Computed values

At the r2SCAN level, a N dopant on a C site (NC) (next to 6 Nb) in TiNbAlC [P-3m1] (12.5% N substitution) shows a lattice parameter a of 3.073 Å, a lattice constant c of 13.86 Å, an average distance from the dopant site to its 6 nearest neighbors of 2.173 Å and a volumetric strain based on volume per atom of -0.478 %.
At the PBEsol level, a (001) film of FeB (about 8 Å thick) shows a lattice parameter a of 2.943 Å, a lattice parameter b of 5.348 Å, a mean NN distance of 1.907 Å and a vertical height h between the lowest and highest atoms of 6.885 Å.
At the PBE level, Ge2SSe3 [C2] (under +2% of biaxial strain in the (100) plane ({001} on the underlying tetragonal axes)) shows a lattice parameter a of 10.98 Å, a lattice parameter b of 6.189 Å and a lattice constant c of 6.064 Å.
According to PBE, Cd substituting for Ga in Ga2Al2GeO8 [C2/m] (1 in 4) has a lattice parameter a of 12.65 Å, a lattice parameter b of 3.027 Å, a lattice constant c of 9.532 Å, an average distance from the dopant site to its 6 nearest neighbors of 2.221 Å and a volumetric strain based on volume per atom of 4.751 %.
At the PBEsol level, GaAlInP3 [P3m1] shows a lattice parameter a of 3.957 Å and a lattice constant c of 9.700 Å.
According to r2SCAN, SrAgAs [P6_3/mmc] has a lattice parameter a of 4.537 Å, a lattice constant c of 8.388 Å, a mass per unit volume of 6.006 g/cm3, a mean NN distance of 2.865 Å and a min. internuclear distance of 2.619 Å. When SrAgAs (P63/mmc) is measured, a = 4.528, c = 8.294 Å (powder XRD).
At the r2SCAN level, Ta2Nb4AsP5 [Cm] shows a lattice parameter a of 11.96 Å, a lattice parameter b of 3.343 Å and a lattice constant c of 10.09 Å.
According to PBEsol, a S dopant on a Se site (SSe) in CrNiSe2 [P-3m1] (substitution level 1/18) has a lattice parameter a of 3.584 Å, a lattice constant c of 5.544 Å, an average distance from the dopant site to its 6 nearest neighbors of 2.277 Å and a volumetric strain based on volume per atom of -0.623 %.
According to PBE, HfIrSi2 [Pmn21] has a lattice parameter a of 4.039 Å, a lattice parameter b of 5.773 Å, a lattice constant c of 5.280 Å, a mass per unit volume of 11.51 g/cm3, a mean NN distance of 2.551 Å and a min. internuclear distance of 2.472 Å.
According to PBEsol, CoNiSi4 [P4/nmm] has a lattice parameter a of 3.774 Å and a lattice constant c of 10.66 Å.
At the PBEsol level, AuScO2 [R-3m] shows a lattice parameter a of 3.221 Å and a lattice constant c of 18.16 Å.
According to PBE, a Ge dopant on an Al site (GeAl) in WOs2Al [Fm-3m] (substitution level 1/8) has a lattice parameter a of 6.170 Å, an average distance from the dopant site to its 8 nearest neighbors of 2.633 Å and a volumetric strain based on volume per atom of 0.387 %.
At the PBEsol level, a Sn dopant on a Ga site (SnGa) in YScGaN3 [P3m1] (substitution level 1/4) shows a lattice parameter a of 3.232 Å, a lattice constant c of 7.821 Å, an average distance from the dopant site to its 6 nearest neighbors of 2.226 Å and a volumetric strain based on volume per atom of 1.663 %.
At the PBEsol level, Ta2NbWMo2 [Cmm2] shows a lattice parameter a of 3.200 Å, a lattice parameter b of 4.578 Å, a lattice constant c of 13.42 Å, a mass per unit volume of 14.03 g/cm3, a mean NN distance of 2.745 Å and a min. internuclear distance of 2.739 Å.
At the PBEsol level, Si2CGe [P6_3mc] shows a lattice parameter a of 3.421 Å and a lattice constant c of 11.85 Å.
According to PBEsol, Au substituting for Ru (next to 4 Co, 4 Nb and 4 Ru) in Nb2Ru3Co3 [P-4m2] (16.7% Au) has a lattice parameter a of 3.778 Å, a lattice constant c of 7.363 Å, an average distance from the dopant site to its 12 nearest neighbors of 2.680 Å and a volumetric strain based on volume per atom of 1.363 %.
According to PBEsol, Ba2LaCu3O6 [P4/mmm] has a lattice parameter a of 3.893 Å and a lattice constant c of 11.96 Å.
According to PBEsol, N substituting for O in BaSrTiZrO6 [F-43m] (8.33% N) has a lattice parameter a of 8.116 Å, an average distance from the dopant site to its 2 nearest neighbors of 2.068 Å and a volumetric strain based on volume per atom of 0.660 %.
According to r2SCAN, a Ta dopant on a Hf site (TaHf) in C15 HfZn2 (6.25% Ta substitution) has a lattice parameter a of 7.264 Å, an average distance from the dopant site to its 16 nearest neighbors of 3.014 Å and a volumetric strain based on volume per atom of -0.535 %.
According to r2SCAN, a N dopant on a C site (NC) in ordered Sn0.25Si0.75C [P-43m] (substitution level 1/16) has a lattice parameter a of 4.518 Å, an average distance from the dopant site to its 4 nearest neighbors of 1.995 Å and a volumetric strain based on volume per atom of -0.484 %.
At the r2SCAN level, an Al dopant on a Si site (AlSi) (site 5 of 7) in ordered Si0.875Ge0.125 [Cm] (3.57% Al substitution) shows a lattice parameter a of 14.43 Å, a lattice parameter b of 3.864 Å, a lattice constant c of 6.650 Å, an average distance from the dopant site to its 4 nearest neighbors of 2.424 Å and a volumetric strain based on volume per atom of 0.819 %.
According to PBE, orthorhombic perovskite KNbO3 has a lattice parameter a of 3.982 Å, a lattice parameter b of 5.794 Å, a lattice constant c of 5.831 Å, a mass per unit volume of 4.443 g/cm3, a mean NN distance of 2.074 Å and an average bond length from Nb to its 6 closest atoms of 2.042 Å. In experiments on it, a = 4.007 Å (perovskite, on the paper's own axes) and the density is 4.62 g/cm³ (distorted perovskite).
According to PBE, Cs2PdHgI6 [I4/mmm] has a lattice parameter a of 8.674 Å, a lattice constant c of 11.93 Å, a mass per unit volume of 4.936 g/cm3, a mean NN distance of 3.001 Å and an average bond length from Cs to its 12 closest atoms of 4.313 Å.
According to r2SCAN, O substituting for C in a sheet of C (1 in 32) has a lattice parameter a of 2.458 Å, a vertical height h between the lowest and highest atoms of 0.000 Å, an average distance from the dopant site to its 3 nearest neighbors of 1.484 Å and a relative variation of the area per atom of -0.007 %.
According to PBEsol, MnReGe2 [P21] has a lattice parameter a of 4.808 Å, a lattice parameter b of 4.762 Å, a lattice constant c of 4.809 Å, a mass per unit volume of 11.65 g/cm3, a mean NN distance of 2.413 Å and a lattice parameter β (conventional cell) of 90.63 °.
According to PBE, a Cl dopant on an O site (ClO) (site 4 of 4) in MgZnW2O8 [P2] (substitution level 1/16) has a lattice parameter a of 4.818 Å, a lattice parameter b of 5.833 Å, a lattice constant c of 5.140 Å, a mean separation between the doped site and its nearest neighbour (NN) of 2.382 Å and a volumetric strain based on volume per atom of 5.980 %.
According to PBE, Nb2CrB2 [P4/mbm] has a lattice parameter a of 5.946 Å and a lattice constant c of 3.250 Å. Experiment gives Nb2CrB2 (P4/mbm) a = 5.925, c = 3.24 Å (powder, experimental cell quoted from ICSD 613529).
According to PBEsol, Ta3Fe [Fm-3m] has a lattice parameter a of 6.290 Å.
At the PBEsol level, a Si dopant on a Sb site (SiSb) in ordered AlP0.5Sb0.5 [R3m] (substitution level 1/7) shows a lattice parameter a of 4.054 Å, a lattice constant c of 20.31 Å, an average distance from the dopant site to its 4 nearest neighbors of 2.409 Å and a volumetric strain based on volume per atom of -2.170 %.
At the PBEsol level, AsSbSTe2 [R3m] shows a lattice parameter a of 4.021 Å and a lattice constant c of 28.32 Å.
According to LDA, Ge substituting for P in InPS4 [I-4] (1 in 5) has a lattice parameter a of 5.454 Å, a lattice constant c of 9.139 Å, an average distance from the dopant site to its 4 nearest neighbors of 2.203 Å and a volumetric strain based on volume per atom of 0.320 %.
At the PBE level, PbSnSTe [R3m] shows a lattice parameter a of 4.390 Å and a lattice constant c of 21.58 Å.